Calculated properties

## RuPt2NiAl4 (Cmmm)
PET-OMat-S (machine-learned potential) results
cell volume per atom: 13.7 Å³/atom

## Ta2V2CrRh (P-1)
PET-OMat-S (machine-learned potential) results
cell volume per atom: 14.9 Å³/atom

## Sr2NiCuAs2 (P-6m2)
MACE-MPA-0 (machine-learned potential) results
cell volume per atom: 22.2 Å³/atom

## Cs2AgSnBr5Cl (I4mm)
r2SCAN results
cell volume per atom: 33.8 Å³/atom

## YWO4 (Cmmm), +3% biaxial strain in the (010) plane
r2SCAN results
cell volume per atom: 13.6 Å³/atom

## Pd3Hg4 (Immm)
PBEsol results
cell volume per atom: 17.8 Å³/atom

## C2HCl5 (Pnma), pressure: 1.5 GPa
HSE06+D3 results
cell volume per atom: 19.7 Å³/atom

## cesium hexachloroniobate(V) (CsNbCl6) (F-43m)
LDA results
cell volume per atom: 27.6 Å³/atom

## Mg2MoO5 (Cmcm)
r2SCAN results
cell volume per atom: 11.8 Å³/atom

## gold monosulfide (AuS) (P2_1/c)
TM results
cell volume per atom: 19.9 Å³/atom

## C15H10O2 (P-1), pressure: 2 GPa
LDA results
cell volume per atom: 7.9 Å³/atom
measured: C15H10O2 (P-1) at ambient pressure: volume 9.78 Å³/atom (296 K, diffraction)

## ScCoZn (Imma), (100) biaxial strain, ε = +1%
PBEsol results
cell volume per atom: 14.4 Å³/atom